K3Cu8Se6 (C2/m): theory against experiment

### Volume
| source | value | notes |
|---|---|---|
| GGA-PBE | 20.94 Å³/atom | calculated |
| r²SCAN | 20.25 Å³/atom | calculated |
| experiment | 20.60 Å³/atom | 293 K, diffraction |